rhombohedral Cs<sub>2</sub>O (cesium oxide) in R-3m, #166 | DFT (LDA) | computed band gap 0.4 eV; vs experimental value: band gap 2.0 eV
CsPbBrCl<sub>2</sub> perovskite in P4/mmm, #123, biaxial ε<sub>∥</sub> = -3%, (100) plane | DFT (r2SCAN) (remark: doubtful: the result may have an error that comes from the set-up or the analysis) | electron effective mass 0.23 electron masses
trigonal CsKHfF<sub>6</sub> (cesium potassium hafnium fluoride) in P3m1, #156, lattice fixed to that of CsRbHfF<sub>6</sub> | GW (G0W0@PBE) | computed band gap 10.5 eV
Na2ZnGe in Cmcm, +2.4% shear strain between [010] and [100] | DFT-PBE | energy relative to the unstrained cell 0.481 meV/atom | shear stress 0.235 GPa
trigonal ordered SnSi<sub>1.5</sub>Ge<sub>0.5</sub>C<sub>2</sub> in P3m1, #156 | rev-vdW-DF2 | lattice constant a 3.168 Å | lattice constant c 16.80 Å | density 5.030 g/cm³ | mean distance to the nearest neighbour 2.042 Å | shortest distance from Si to its first shell of neighbours 1.857 Å | longest distance from Si to its first shell of neighbours 1.929 Å
rock-salt titanium nitride | GFN1-xTB (tight binding) (remark: without LO-TO splitting) | highest zone-center phonon 289 cm⁻¹
rhombohedral ordered AlAs<sub>0.5</sub>P<sub>0.5</sub> in R3m, #160 | DFT-PBEsol | density 3.072 g/cm³ | mean distance to the nearest neighbour 2.391 Å | lattice constant a 3.938 Å | lattice constant c 19.30 Å | mean distance from the P site to its 4 nearest neighbours 2.388 Å
tetragonal Co-Ir compound Co<sub>2</sub>Ir in I4/mmm, #139 | PW91 | magnetic moment 0.0 μB per atom
tetragonal Mn-Fe-Co-Ni compound MnFeCo<sub>2</sub>Ni<sub>4</sub> in P-4m2, #115, lattice fixed to that of MnFeNi<sub>4</sub>Pt<sub>2</sub> | DFT-PBE | magnetic moment 1.5 μB per atom
trigonal ordered Mg<sub>0.5</sub>Zn<sub>0.5</sub>Te in P3m1, #156, biaxial ε<sub>∥</sub> = +3%, (11-20) plane | DFT-PBEsol | lattice constant a 4.474 Å | lattice constant c 7.521 Å | density 4.515 g/cm³ | mean distance to the nearest neighbour 2.702 Å | shortest distance from Zn to its first shell of neighbours 2.677 Å | longest distance from Zn to its first shell of neighbours 2.728 Å
hexagonal TaZr<sub>3</sub>C<sub>4</sub> (tantalum zirconium carbide) in P-6m2, #187 | MACE-MPA-0 (machine-learned potential) | formation energy -0.6 eV per atom
cubic Mo-Co compound MoCo<sub>2</sub> in Fd-3m, #227 | LDA (VWN) | density of states within about 0.2 eV of the Fermi level 1.774 states/eV per atom | spin polarisation near the Fermi level -19.28 % | largest spin moment on one atom 0.574 μB
wurtzite cadmium oxide in P6<sub>3</sub>mc, #186 | DFT-PBE | volume 17 Å³ per atom; vs experimental value: CdO (Fm-3m): volume 12.95 Å³/atom (diffraction)
Li2TaNbO6 in R-3, +0.8% uniaxial strain along [1-100] | DFT-PBE | mean transverse strain -0.173 %
rhombohedral YGa<sub>3</sub>O<sub>6</sub> (yttrium gallium oxide) in R3, #146 | RPBE (remark: doubtful: it includes the strain energy of another functional's geometry) | formation energy -2.0 eV per atom
monoclinic Pb<sub>2</sub>Bi<sub>2</sub>Te<sub>5</sub> (lead bismuth telluride) in Cm, #8 | GW (G0W0@PBE) (remark: doubtful: the step to a band edge, which was taken from another method's bands, may not hold here) | computed band gap 0.5 eV